HSE06 run on Mn2CoAl (space group #216), -1.5% biaxial strain in the (110) plane finished: calculated bandgap energy = 0.00 eV
r2SCAN+rVV10 run on CdSe (space group Cmcm) finished: average volume per atom = 24.8 Å³/atom; vs measured: CdSe (P63mc): volume 28.05 Å³/atom (diffraction)